First-principles data

1. Cd2Mg3S3Se2 (space group Imm2, orthorhombic), +1.6% (010) biaxial strain: r²SCAN lattice constant a 4.210 Å, lattice constant b 4.098 Å, lattice constant c 29.52 Å, density 3.600 g/cm³, mean distance to the nearest neighbour 2.516 Å, shortest distance from Cd to its first shell of neighbours 2.568 Å
2. AgTi2 (space group I4/mmm, tetragonal): r²SCAN lattice constant a 2.942 Å, lattice constant c 11.84 Å, density 6.598 g/cm³, mean distance to the nearest neighbour 2.830 Å, shortest distance from Ti to its first shell of neighbours 2.791 Å, longest distance from Ti to its first shell of neighbours 2.942 Å [observed: a = 2.95 Å (MoSi2 type (C11b))]
3. NiPtTe10 (space group C2/m), +1% biaxial strain in the (001) plane: r²SCAN lattice constant a 10.52 Å, lattice constant b 8.222 Å, lattice constant c 9.829 Å, density 7.079 g/cm³, mean distance to the nearest neighbour 2.718 Å, shortest distance from Ni to its first shell of neighbours 2.595 Å
4. C20H10N2 (space group P-1, triclinic), pressure: 6 GPa: r²SCAN+D3(BJ) lattice constant a 3.429 Å, lattice constant b 11.76 Å, lattice constant c 12.85 Å, density 1.795 g/cm³, mean distance to the nearest neighbour 1.166 Å, shortest distance from H to its first shell of neighbours 1.073 Å [observed: C20H10N2 (P-1): a = 3.79, b = 12.861, c = 13.503 Å (100 K, X-ray diffraction, on the paper's own axes)]
5. Se4TaTe2Ti2 (space group P3m1, trigonal), -2% (0001) biaxial strain: r²SCAN+D3(BJ) lattice constant a 3.480 Å, lattice constant c 20.36 Å, density 6.593 g/cm³, mean distance to the nearest neighbour 2.631 Å, shortest distance from Ti to its first shell of neighbours 2.560 Å, longest distance from Ti to its first shell of neighbours 2.572 Å
6. CdI2-type Te2Zr, under uniaxial strain of -1.6% in the [1-100] direction: r²SCAN+D3(BJ) lattice constant a 3.939 Å, lattice constant c 6.727 Å, density 6.304 g/cm³, mean distance to the nearest neighbour 2.890 Å, shortest distance from Zr to its first shell of neighbours 2.890 Å, longest distance from Zr to its first shell of neighbours 2.901 Å [observed: unstrained Te2Zr (CdI2 type, P-3m1): a = 3.95 Å; unstrained Te2Zr (P-3m1): density = 6.38 g/cm³]
7. Hf2Se8TiZr (space group P2, monoclinic): r²SCAN+D3(BJ) lattice constant a 6.144 Å, lattice constant b 7.423 Å, lattice constant c 6.422 Å, density 6.394 g/cm³, mean distance to the nearest neighbour 2.613 Å, β of the conventional cell 90.08 °
8. Sn5S2SeTe2 (space group R-3m): r²SCAN lattice constant a 4.304 Å, lattice constant c 52.36 Å, density 5.883 g/cm³, mean distance to the nearest neighbour 3.003 Å, shortest distance from Te to its first shell of neighbours 3.150 Å, longest distance from Te to its first shell of neighbours 3.151 Å
9. I4InO12Rb (space group C2, monoclinic): r²SCAN lattice constant a 13.20 Å, lattice constant b 5.555 Å, lattice constant c 9.010 Å, density 4.823 g/cm³, mean distance to the nearest neighbour 1.884 Å, β of the conventional cell 110.4 °
10. Al4CCl6O (space group R3m, rhombohedral): rVV10 lattice constant a 12.44 Å, lattice constant c 6.978 Å, density 1.858 g/cm³, mean distance to the nearest neighbour 1.969 Å
11. Co2Fe7 (space group P-3m1, trigonal): GGA-PBEsol lattice constant a 3.963 Å, lattice constant c 7.276 Å, density 8.537 g/cm³, mean distance to the nearest neighbour 2.416 Å, shortest distance from Co to its first shell of neighbours 2.413 Å, longest distance from Co to its first shell of neighbours 2.427 Å
12. tetragonal pentaerythritol (C5H12O4), pressure: 2 GPa: HSE06+D3 lattice constant a 5.944 Å, lattice constant c 8.031 Å, density 1.594 g/cm³, mean distance to the nearest neighbour 1.071 Å, shortest distance from O to its first shell of neighbours 0.986 Å, longest distance from O to its first shell of neighbours 0.986 Å [observed: C5H12O4 (I-4) at ambient pressure: a = 6.087, c = 8.496 Å (15 K, diffraction)]
13. CoNi4Pt (space group Pm, monoclinic): GGA-PBEsol lattice constant a 4.328 Å, lattice constant b 2.560 Å, lattice constant c 6.137 Å, density 11.94 g/cm³, mean distance to the nearest neighbour 2.454 Å, β of the conventional cell 90.60 °
14. Al4CdSb4Se (space group R3m, rhombohedral): r²SCAN lattice constant a 4.367 Å, lattice constant c 53.37 Å, density 4.443 g/cm³, mean distance to the nearest neighbour 2.625 Å
15. RbTe (space group P-62m, hexagonal), pressure: 2 GPa: HSE06 lattice constant a 9.700 Å, lattice constant c 6.296 Å, density 4.138 g/cm³, mean distance to the nearest neighbour 3.186 Å, shortest distance from Rb to its first shell of neighbours 3.572 Å, longest distance from Rb to its first shell of neighbours 3.634 Å
16. C3HfSiTa3 (space group R3m, rhombohedral): r²SCAN lattice constant a 3.159 Å, lattice constant c 35.79 Å, density 12.65 g/cm³, mean distance to the nearest neighbour 2.274 Å